formula; theory; computed lowest direct bandgap [eV]; expt.
fluorite O2Ti; DFT (r2SCAN); 2.205; O2Ti (anatase, I41/amd): smallest direct gap 3.98 eV (experiment quoted from earlier work)